Computed values

formula & space group & theory & remark & result & measured \\
\hline
rhombohedral B$_4$C & R$\bar{3}$m, no. 166 & HSE & - & K$_0$ 240 GPa & bulk modulus 255 GPa \\
BaZnF$_4$ & Cmc2$_1$, no. 36 & PBE0 & of the electrons alone, at long wavelengths & RI 1.51; optical birefringence 0.0317 & refractive index 1.49 (at 1060 nm, least principal value) \\
orthorhombic ZnSb & Pbca, no. 61 & BLYP & - & K$_0$ 35 GPa & bulk modulus 54.75 GPa (single crystal, 300 K, Hill average of ultrasonic elastic constants) \\
alpha-GdC$_2$ & - & vdW-DF3-opt2 & - & a 3.701 Å; c-axis lattice parameter 6.249 Å & a = 3.718, c = 6.275 Å (diffraction) \\
tetragonal CsAuI$_3$ perovskite & I4/mmm, no. 139 & AM05 & - & V/N 42.6 Å³ per atom & volume 41.49 Å³/atom (297 K, diffraction) \\
SrGa$_2$O$_4$ & P2$_1$/c, no. 14 & HSEsol & - & ΔE$_f$ -2.40 eV atom⁻¹ & - \\
PbCrO$_4$ & P2$_1$/c, no. 14 & vdW-DF2 & - & calculated E$_g$ (direct) 1.91 eV & band gap 2.3 eV \\
trippkeite CuAs$_2$O$_4$ & - & PBE+D3 & - & K$_0$ 31 GPa & - \\
Ir3Ge7-type Mo$_3$Sb$_7$ & - & vdW-DF2 & - & spin moment of molybdenum 0.00 μB & - \\
K2NiF4-type Sr$_2$RuO$_4$ & - & DFT-LDA & - & a 3.794 Å; c-axis lattice parameter 12.540 Å & a = 3.863, c = 12.718 Å (5 K, neutron powder diffraction) \\
NaCeP$_2$Se$_6$ & P2$_1$/c, no. 14 & r2SCANh & - & calculated band gap E$_g$ 2.70 eV & - \\
BaEu2ZnO5 & Pnma & r2SCAN+D3 & - & V/N 14.3 Å³ per atom & volume 14.48 Å³/atom (diffraction) \\
cubic GaV$_4$Se$_8$ & - & HSEsol & - & calculated E$_g$ (direct) 0.71 eV & band gap 0.17 eV (cubic lacunar spinel, single crystal, 300 K, infrared reflectivity) \\
FeSi-type OsSi & - & optB88-vdW & - & ΔE$_f$ -0.25 eV atom⁻¹ & formation enthalpy -65.2 kJ/mol, or -0.338 eV/atom (298 K) \\
LiSrBO3 & P21/c & optB88-vdW & - & a 6.479 Å; b-axis length 6.718 Å; c-axis lattice parameter 7.704 Å; unit-cell angle β 122.52 deg & a = 6.476, b = 6.684 Å (diffraction, on the paper's own axes) \\
LiGaS$_2$ & Pna2$_1$, no. 33 & r2SCAN+rVV10 & - & ΔE$_f$ -1.19 eV atom⁻¹ & - \\
CdSiO$_3$ & P2$_1$/c, no. 14 & GGA-PBEsol & - & ΔE$_f$ -2.17 eV atom⁻¹ & formation enthalpy -1189 kJ/mol (monoclinic, 298 K) \\
Ca$_2$CuO$_3$ & Immm, no. 71 & BEEF-vdW & - & a 3.303 Å; b-axis length 3.848 Å; c-axis lattice parameter 12.281 Å & a = 3.259, b = 3.779, c = 12.239 Å (diffraction, on the paper's own axes) \\
PbCuAsS3 & Pmn21 & RPBE & - & a 7.764 Å; b-axis length 8.475 Å; c-axis lattice parameter 9.390 Å & a = 7.636, b = 8.081, c = 8.747 Å (diffraction, on the paper's own axes) \\
BaTm$_2$ZnO$_5$ & Pnma, no. 62 & GGA-PBEsol & of the electrons alone, at long wavelengths & RI 2.14; optical birefringence 0.0207 & - \\
Y3Ga5O12 & Ia-3d & HSE & - & K$_0$ 173 GPa & bulk modulus 175 GPa (garnet, single crystal, from measured elastic constants, Brillouin scattering) \\
OsGe$_2$ & C2/m, no. 12 & r²SCAN & - & V/N 15.7 Å³ per atom & - \\
KV$_4$O$_{10}$ & Cmcm, no. 63 & BEEF-vdW & in its own antiferromagnetic order & magnetization M 0.00 μB/atom & - \\
B1 BaS & - & B3LYP & - & single-crystal elastic constant C33 85.5 GPa; single-crystal elastic constant C44 20.3 GPa; single-crystal elastic constant C66 20.3 GPa & - \\
NaYbP$_2$S$_6$ & P$\bar{1}$, no. 2 & PBE0 & - & calculated E$_g$ (direct) 2.41 eV & - \\
ZrPt & Cmcm & r2SCAN, corrected for spin-orbit coupling & - & ΔE$_f$ -1.20 eV atom⁻¹ & formation enthalpy -190 kJ/mol \\
scheelite-type SrMoO$_4$ & - & PBE+D3 & of the electrons alone, at long wavelengths & RI 1.91; optical birefringence 0.00367 & refractive index 1.94 (scheelite, single crystal) \\
1T-ZrSe$_2$ & - & r²SCAN & - & cohesion energy 5.16 eV atom⁻¹ & cohesive energy 5.09 eV per atom (heats of formation) \\
alpha-NiS & P63/mmc & r2SCANh & - & ΔE$_f$ -0.71 eV atom⁻¹ & formation enthalpy -92.8 kJ/mol, or -0.481 eV/atom (NiAs type, 298 K) \\
NdIr2 & Fd-3m & vdW-DF-cx & - & ΔE$_f$ -0.70 eV atom⁻¹ & formation enthalpy -202.8 kJ/mol, or -0.7006 eV/atom (powder, direct synthesis calorimetry) \\
Li & Im-3m & GGA-PBE & - & modulus of elasticity in shear (isotropic) 4.48 GPa; isotropic modulus of elasticity E 12.1 GPa; ν$_{iso}$ 0.354; single-crystal elastic constant C11 15.0 GPa; single-crystal elastic constant C12 13.3 GPa; single-crystal elastic constant C13 13.3 GPa & shear modulus 4.4 GPa (Voigt-Reuss-Hill average of measured elastic constants), Young's modulus 11.5 GPa (bcc), Poisson's ratio 0.36 (bcc, 298 K), C11 13.42 GPa (bcc, single crystal, 298 K, adiabatic), C12 11.44 GPa (bcc, single crystal, 298 K) \\
Pb$_7$Bi$_4$Se$_{13}$ & C2/m, no. 12 & GGA-PBE & - & a 14.297 Å; b-axis length 4.283 Å; c-axis lattice parameter 24.034 Å; unit-cell angle β 96.69 deg & a = 13.991, b = 4.262, c = 23.432 Å (300 K, on the paper's own axes) \\